First-principles data

1. dibismuth tritelluride (Bi₂Te₃) in R3̄m, rhombohedral, freestanding sheet, 1-layer-thick film: HSE06@PBE calculated E_gap 1.5 eV [lab value: Bi2Te3 (R-3m): band gap 0.1 eV (film, 2 layers, Scanning tunnelling spectroscopy)]
2. SnGe₄C in P3m1, trigonal: optB88-vdW calculated E_gap 0.0 eV
3. Al₂PSb(112̄0) surface in R3m, rhombohedral, thickness t = 4.1 Å: HSE06 calculated E_gap 2.5 eV
4. Cs₂PbSnBr₃Cl₃ in Cmmm, orthorhombic: HSE06 calculated E_gap 1.3 eV
5. LiAgCl₂(110) surface in P4/mmm, tetragonal, thickness t = 8.0 Å: HSE06@PBE calculated E_gap 2.9 eV
6. tetragonal SiS2 in I-42d: PBE calculated E_gap 3.3 eV
7. Ta2Nb2TeSe7, sheet: HSE06 calculated E_gap 0.0 eV
8. Mg2SiGeP4 in I-4: PBE0@PBE calculated E_gap 2.7 eV
9. Ga₃In₂Sb₅ in R3m, rhombohedral: PBEsol calculated E_gap 0.0 eV [lab value: Ga0.6In0.4Sb (alloy, F-43m): band gap 0.4 eV (polycrystal, 300 K, electrical and optical)]
10. LiAsSe₂(110) surface in C2/m, monoclinic, thickness t = 10.8 Å: HSE06@PBE (remark: doubtful: the cells may differ in a second way, such as a distortion that only some of them made, so their differences needn't come from the stated change) calculated E_gap 0.7 eV [lab value: bulk LiAsSe2 (Cc): band gap 1.11 eV (powder)]
11. hcp titanium: RPBE calculated E_gap 0.0 eV [lab value: band gap 0 eV (a metal, no gap)]
12. HfZr3C2Si2 in Pm: r2SCAN calculated E_gap 0.0 eV
13. lithium iron arsenide (LiFeAs), film with its surfaces parallel to the (100) planes, thickness: approx. 8 Å: PBE calculated E_gap 0.0 eV
14. YNiSi3 in Cmmm, (100) surface, 5.8 Å film: r2SCAN calculated E_gap 0.0 eV [lab value: bulk YNiSi3 (Cmmm): band gap 0 eV (a metal, no gap)]
15. GaAlAs₂(112̄0) surface in P3m1, trigonal, thickness t = 10.0 Å: HSE06@PBE calculated E_gap 1.9 eV
16. TlAlPAs in P3m1, (11-20) surface, 4.1 Å film: optB88-vdW calculated E_gap 1.8 eV
17. Zr₃TiO₈ in P4̄3m, cubic: LDA calculated E_gap 3.5 eV
18. InGaTe5 in I-4: PBEsol calculated E_gap 0.8 eV
19. In₄AlP₄As(112̄0) surface in R3m, rhombohedral, thickness t = 4.1 Å: PBEsol calculated E_gap 1.8 eV
20. BiSbSe₂Te in R3m, rhombohedral: r2SCAN+D3(BJ) calculated E_gap 0.6 eV [lab value: BiSbSe2Te (alloy, R-3m): band gap 0.26 eV (5 K, onset of infrared transmittance)]
21. Al₃P₂As(112̄0) surface in P3m1, trigonal, thickness t = 3.9 Å: HSE06 calculated E_gap 2.9 eV
22. MgZnCl₄ in C2/m, monoclinic: HSE06@PBE calculated E_gap 5.9 eV
23. CdZnO2 in P3m1: PW91 (remark: doubtful: so small a gap may close between the k-points) calculated E_gap 0.1 eV
24. chromium(III) oxide chloride (CrOCl) in Pmmn, orthorhombic, freestanding sheet, 1-layer-thick film: r2SCAN+rVV10 calculated E_gap 1.7 eV [lab value: bulk CrOCl (Pmmn): band gap 2.8 eV]
25. Ga₂AlPAs₂(112̄0) surface in P3m1, trigonal, thickness t = 4.0 Å: PBE0@PBE calculated E_gap 3.2 eV
26. TiCoNiAl(110) surface in P4mm, tetragonal, thickness t = 8.3 Å: r2SCAN calculated E_gap 0.0 eV
27. hexagonal germanium(IV) oxide(0001) surface, thickness t = 13.3 Å: HSE06 calculated E_gap 5.2 eV [lab value: bulk GeO2 (hexagonal, quartz type, P3121): band gap 6.6 eV]
28. sinoite (disilicon dinitride oxide), (110) surface plane, thickness t = 18.8 Å: PBE0 calculated E_gap 6.0 eV
29. LaMnAs(100) surface in P4/nmm, tetragonal, thickness t = 6.0 Å: PBE calculated E_gap 0.0 eV
30. scheelite zirconium orthogermanate(001) surface, thickness t = 7.9 Å: PBE0@PBE calculated E_gap 6.6 eV
31. MgHgSeTe(112̄0) surface in R3m, rhombohedral, thickness t = 4.4 Å: r2SCAN calculated E_gap 2.4 eV
32. Al4AsSb3 in R3m, (11-20) surface, 8.5 Å film: r2SCAN calculated E_gap 1.1 eV